DFT results

HSE06@PBE run on galena (PbS) in Fm-3m, +1.2% shear strain between [001] and [110] finished: calculated energy band gap = 0.78 eV [observed: unstrained PbS (Fm-3m): band gap = 0.4 eV (298 K)]
DFT (PBEsol) run on Hf3 S2 Se2 Te2, ultrathin sheet, +1% biaxial strain in its plane finished: calculated energy band gap = 0.00 eV
DFT (r2SCAN) run on cubic Ca2 O6 Ti1 Zr1 in Fm3̄m, cubic finished: calculated energy band gap = 2.99 eV
RPBE run on omega-Ta finished: calculated energy band gap = 0.00 eV [observed: Ta (Im-3m): band gap = 0 eV (a metal, no gap)]
hybrid DFT (HSE06) run on tetragonal Ag1 Cl3 Cu2 in I4̄m2, tetragonal finished: calculated energy band gap = 2.07 eV
GW (G0W0@PBE) run on CsCl-type RbI in Pm-3m, +2% biaxial strain in the (001) plane finished: calculated energy band gap = 5.40 eV [observed: unstrained RbI (rocksalt, Fm-3m): band gap = 6.1 eV]
PBE0@PBE run on monoclinic Ge4 S1 Se2 Te1 in Pm, monoclinic, -2% uniaxial strain along [010] finished: calculated energy band gap = 1.58 eV
HSE06@PBE run on Cs2BrI in P4/mmm finished: calculated energy band gap = 4.55 eV
HSE06@PBE run on tetragonal Ag2 Mg1 S4 Si1 in I4̄, tetragonal, +1.5% biaxial strain in the (001) plane finished: calculated energy band gap = 2.90 eV
DFT (PBEsol) run on YLuAl2O6 in P21/c finished: calculated energy band gap = 2.84 eV
HSE06@PBE run on Cd3HgS4 in P-43m finished: calculated energy band gap = 1.60 eV
DFT (PBEsol) run on monoclinic In1 N6 Sc5 in P2/m, monoclinic, +1.6% biaxial strain in the (001) plane finished: calculated energy band gap = 0.40 eV
LAK run on orthorhombic ordered In₀.₅Ga₀.₅ in Aem2, orthorhombic finished: calculated energy band gap = 0.00 eV
WC run on LaY2ScO6 in P3m1 finished: calculated energy band gap = 3.54 eV
DFT (LDA) run on rhombohedral Ge1 N2 Zn1 in R3m, rhombohedral, -1.6% biaxial strain in the (0001) plane finished: calculated energy band gap = 0.00 eV [observed: unstrained Ge1 N2 Zn1 (Pna21): band gap = 3.4 eV (photoluminescence)]
GLLB-SC run on monoclinic Rb2 Se3 in Cc, monoclinic, on the lattice of K2Se3 finished: calculated energy band gap = 1.45 eV
DFT (LDA) run on 2H-WSe₂ in P6₃/mmc, hexagonal finished: calculated energy band gap = 0.84 eV [observed: band gap = 1.2 eV (n-type)]
hybrid DFT (HSE06) run on cubic CsCaBr₃ finished: calculated energy band gap = 5.49 eV
GW (G0W0@PBEsol) run on tetragonal Ca1 F2 in P4₂/mnm, tetragonal, +3.6% biaxial strain in the (001) plane finished: calculated energy band gap = 10.23 eV [observed: unstrained Ca1 F2 (fluorite, Fm-3m): band gap = 12.0 eV]
hybrid DFT (HSE06) run on trigonal Ga1 In1 S1 Se1 in P3m1, trigonal, at 1 GPa finished: calculated energy band gap = 1.48 eV
DFT (PBEsol) run on hexagonal Co3 Cu1 in P6̄m2, hexagonal, +1.12% shear strain between [1-100] and [0001] finished: calculated energy band gap = 0.00 eV
HSE06@PBE run on tetragonal ordered Cd₀.₅Hg₀.₅Br₂ in P4̄m2, tetragonal finished: calculated energy band gap = 2.78 eV
HSE03 run on delafossite CuInO₂ finished: calculated energy band gap = 1.49 eV
GW (G0W0@PBE) run on cubic perovskite CsSnI₃, +2% uniaxial strain along [001] finished: calculated energy band gap = 0.78 eV